DFT results

Calculations on cesium silver antimony chloride double perovskite (Fm3̄m) with DFT-PBEsol yield a static relative permittivity of 12.8.

With r²SCAN+SOC, we obtain for RuCuNb₂ (P4/mmm) a DOS within ~0.2 eV of EF of 0.744 states/eV per atom and an average Fermi velocity of 3.204 10⁵ m/s.

Calculations on hexagonal diamond silicon (+1.5% uniaxial strain along [11-20]) with hybrid DFT (HSE06) yield a computed band gap of 0.76 eV. Measurements on unstrained Si (4-layer polytype, P63/mmc) find a band gap of 1.2 eV (optical transmission).

With PET-MAD-S 1.6 (machine-learned potential), we obtain for PdCuSnSb (P3m1) an elastic stiffness constant C44 of 40.42 GPa, a Poisson's ratio (Hill) of 0.340, a longitudinal acoustic velocity (polycrystalline average) of 3.873 km s⁻¹, an aggregate shear-wave velocity VS of 1.907 km s⁻¹ and a Debye temperature from elastic constants of 236.0 K.

With DFT-PBEsol, we obtain for galena (lead sulphide) (Fm3̄m) a bulk modulus K of 59 GPa. In experiments on it, the bulk modulus is 59.3 GPa (galena, single crystal, 298 K, from single-crystal elastic constants).

Calculations on Na2HgO2 (I4/mmm) with DFT-PBEsol yield a Hill shear modulus of 23.67 GPa, a Young's modulus E in the Hill approximation of 60.86 GPa, an elastic stiffness constant C11 of 75.70 GPa, an elastic stiffness constant C12 of 18.83 GPa and an elastic stiffness constant C13 of 23.22 GPa.

With PET-OMAD-S (machine-learned potential), we obtain for CsCl-type ScAg (remark: without LO-TO splitting) an ω_max(Γ) of 171 1/cm.

With PBE+D3(BJ), we obtain for HAlO₂ (Pmn2₁) (+3% biaxial strain in the (001) plane) a strain energy per atom of 15.11 meV/atom and a ⟨σ∥⟩ (tension positive) of 10.46 GPa.

Calculations on MgBe₂N₂ (P3̄m1) (at 3 GPa) with DFT-PBEsol yield an average volume per atom of 7.5 Å³ per atom. When MgBe2N2 (P-3m1) at ambient pressure is measured, the volume is 7.70 Å³/atom (diffraction).

Calculations on CrB-type BaPb (Cmcm) with DFT-PBEsol (remark: doubtful) yield an average Fermi velocity of 3.689 10⁵ m/s.

With DFT-PBEsol, we obtain for wurtzite boron phosphide (P6₃mc) (+2% uniaxial strain along [0001]) a lattice parameter a of 3.176 Å, a cell length c of 5.380 Å, a crystal density of 2.952 g/cm^3, an avg. NN distance rNN of 1.957 Å, a minimum first-shell coordination distance d_min of B of 1.957 Å and a longest B–neighbour distance in the first coordination sphere of 2.005 Å. As measured, unstrained BP (cubic, F-43m) has a density of 2.97 g/cm³ (theoretical density).

Calculations on BN (boron nitride) (P6̄m2) (-4.5% biaxial strain in the (0001) plane) with rev-vdW-DF2 (remark: doubtful) yield a direction-averaged hole mass mh (harmonic mean) of 0.854 mₑ.

Calculations on HfNi₂Si₂ (I4/mmm) with PET-OMAD-S (machine-learned potential) yield a bulk modulus K of 176 GPa.

Calculations on cubic cadmium(II) sulfide (F4̄3m) (-1.2% biaxial strain in the (001) plane) with DFT-PBEsol yield an electron effective mass m* of 0.11 mₑ. As measured, unstrained CdS (P63mc) has an electron mass of 0.2 m_e (at Γ).

With revPBE, we obtain for Ca₂TeS (P4/mmm) (remark: doubtful: it includes the strain energy of another functional's geometry) an energy of mixing ΔE_mix (reference states: CaS and CaTe, both in space group Fm3̄m) of 109.7 meV/atom.

With DFT-PBE, we obtain for ZrTi₂N₃ (P3̄m1) a DOS within ~0.2 eV of EF of 0.353 states/eV per atom.

Calculations on A15 V₃Sn (Pm3̄n) with DFT-PBEsol yield a crystal density of 7.675 g/cm^3, an avg. NN distance rNN of 2.521 Å, a lattice parameter a of 4.898 Å and a Sn-site bond length averaged over the 12 nearest neighbours of 2.738 Å. In experiments on it, a = 4.975 Å (diffraction).

With PET-MAD-S 1.6 (machine-learned potential), we obtain for TiCuAl₂ (P3m1) (remark: without LO-TO splitting) an ω_max(Γ) of 348 1/cm.

With DFT (LDA), we obtain for B₂NP (Amm2) a bulk modulus K of 170 GPa.

With DFT-PBEsol, we obtain for gamma-titanium aluminide (P4/mmm) (at 8 GPa) a ρ0λ within the basal plane of 7.582 10⁻¹⁶ Ω m² and a c-axis resistivity–mean free path product of 9.783 10⁻¹⁶ Ω m².

Calculations on TiNbMoAl₅ (P4/mmm) with revTPSS yield a DOS within ~0.2 eV of EF of 0.553 states/eV per atom.

With DFT-PBEsol, we obtain for delta-TiH2 (Fm-3m) (at 6 GPa) an average volume per atom of 6.7 Å³ per atom. In experiments on TiH2 (Fm-3m) at ambient pressure, the volume is 7.25 Å³/atom (diffraction).

Calculations on AlB2N2P (P3m1) (-1% biaxial strain in the (0001) plane) with LAK yield a strain energy per atom of 3.188 meV/atom and a ⟨σ∥⟩ (tension positive) of -5.043 GPa.

Calculations on wurtzite indium(III) nitride (P6₃mc) (-2.4% biaxial strain in the (0001) plane) with DFT-PBEsol yield an average volume per atom of 15.1 Å³ per atom. As measured, unstrained InN (P63mc) has a volume of 15.39 Å³/atom (diffraction).